Simulation summary

Compound & Space group & System & experimental value & Theory & Remark & Result \\
\hline
ScZn₂Al & P4/mmm, No. 123 & - & - & OFR2 & - & volume per atom 16.3 Å3/atom \\
2H-CuAlO2 & P63/mmc & at 8 GPa & CuAlO2 (delafossite, R-3m) at ambient pressure: highest zone-centre phonon 767 cm⁻¹ (powder, Raman spectroscopy) & DFT-r2SCAN & without LO-TO splitting & highest-frequency Γ mode without LO–TO splitting 899 cm^-1 \\
Pt₂CuGa & Cmmm, No. 65 & - & - & DFT-HSE06 & - & calculated band gap 0.00 eV \\
PdO2 & P63mc & +1.5% biaxial strain in the (0001) plane & - & PET-OMat-S+D3(BJ) (machine-learned potential) & - & direction-averaged lattice contribution to the thermal conductivity at 300 K 152.9 W/m·K; lattice contribution to the thermal conductivity normal to the c axis at 300 K 227.2 W/m·K; κL along the c axis at 300 K 4.429 W/m·K; Tr(κL)/3 at 300 K with zero isotopic mass variance 184.5 W/m·K \\
ScHfTi₂P₂ & I4mm, No. 107 & - & - & DFT-r2SCAN & - & N(E) within ~0.2 eV of EF 0.641 states/eV per atom; direction-averaged Drude plasma frequency 3.755 eV; unscreened plasma energy in the basal plane 4.253 eV; Drude plasma frequency for light polarized along c 2.472 eV; mean ρ0 × λ over crystal directions 13.69 10⁻¹⁶ Ω m²; in-plane ρ0 × λ (⊥ c) 10.70 10⁻¹⁶ Ω m² \\
CaZnOTe & P6₃mc, No. 186 & - & - & DFT-r2SCAN & - & formation energy from the elements -1.78 eV/atom \\
GeSe₂O₆ & P2₁/c, No. 14 & +1% (100) biaxial strain & - & SG4 & - & direction-averaged optical dielectric constant 3.477; orientationally averaged refractive index in the long-wavelength limit 1.865 \\
beta-PbO₂ & - & ε_[100] = -1.5%, uniaxial & unstrained PbO2 (P42/mnm): highest zone-centre phonon 653 cm⁻¹ (Raman) & SOGGA & doubtful: the cells may differ in a second way, such as a distortion that only some of them made, so their differences needn't come from the stated change; without LO-TO splitting & highest-frequency Γ mode without LO–TO splitting 618 cm^-1 \\
Cd₂SSe & P-4m2, No. 115 & - & - & TASK & - & calculated band gap 2.22 eV \\
Cs₂K₂BeAs₂ & R-3m, No. 166 & - & - & PET-MAD-S 1.6 (machine-learned potential) & - & lowest zone-center optical phonon frequency (negative if imaginary) 30.49 cm^-1; direction-averaged lattice contribution to the thermal conductivity at 300 K 0.699 W/m·K; lattice contribution to the thermal conductivity normal to the c axis at 300 K 0.791 W/m·K; κL along the c axis at 300 K 0.513 W/m·K; Tr(κL)/3 at 300 K with zero isotopic mass variance 0.699 W/m·K \\
Ag3Au3TaNbS8 & C222 & - & - & DFT-r2SCAN & - & harmonic average of the effective mass of holes over crystal directions 0.617 mₑ; highest zone-center phonon frequency of the computed cell 389.6 cm^-1; Ag₆TaNbS₈–Au₆TaNbS₈ mixing energy (P-4m2 endmembers as reference) 1.977 meV/atom \\
Mg₂HfZrRh₄ & P4/mmm, No. 123 & - & - & DFT-r2SCAN & - & phonon contribution to the basal-plane electrical resistivity at 300 K 12.27 micro-ohm cm; phonon-limited resistivity along the c axis at 300 K 11.85 micro-ohm cm; electron-phonon coupling parameter 0.116; conduction-electron mean free path at 300 K 24.59 nm \\
YAlSi2O7 & C2 & - & - & DFT-r2SCAN & without LO-TO splitting & highest-frequency Γ mode without LO–TO splitting 994 cm^-1 \\
BiSb₃Se₂Te₄ & R3m, No. 160 & - & - & r²SCAN+D3(BJ) & - & lowest zone-center optical phonon frequency (negative if imaginary) 15.82 cm^-1 \\
CdZn4Se4Te & R3m & -1.6% biaxial strain in the (11-20) plane & - & DFT-r2SCAN & - & E(ε) − E(0) 4.379 meV/atom; mean in-plane stress σ∥ (positive = tensile) -1.762 GPa \\
WNi₃ & R-3m, No. 166 & - & - & DFT-r2SCAN & - & net magnetic moment μ 0.49 μ_B/atom \\
BaCa₂PAs & P4mm, No. 99 & - & - & DFT-r2SCAN & - & lowest zone-center optical phonon frequency (negative if imaginary) 35.85 cm^-1 \\
Fe2P-type Pd₂Ge & - & - & - & DFT-r2SCAN & - & N(E) within ~0.2 eV of EF 0.209 states/eV per atom \\
Mg₄SnZnO₆ & C2/m, No. 12 & - & - & SevenNet-0+D3(BJ) (machine-learned potential) & - & volume per atom 10.6 Å3/atom \\
KLi2P & R-3m & - & - & DFT-PBEsol & - & formation energy from the elements -0.55 eV/atom \\
Cs₄RbCuO₂Te & P4/mmm, No. 123 & [110]–[001] shear strain: +3.38% & - & HISS & - & calculated band gap 2.46 eV \\
SrAgPtSi₂ & I-4m2, No. 119 & - & - & SevenNet-l3i5 (machine-learned potential) & - & formation energy from the elements -0.56 eV/atom \\
In₃Al₂As₅ & R3m, No. 160 & under 1 GPa & - & DFT-HSE06 & - & calculated lowest direct bandgap 1.101 eV \\
Nb₂CrZn & P4/mmm, No. 123 & - & - & DFT-r2SCAN & - & lowest zone-center optical phonon frequency (negative if imaginary) 123.5 cm^-1 \\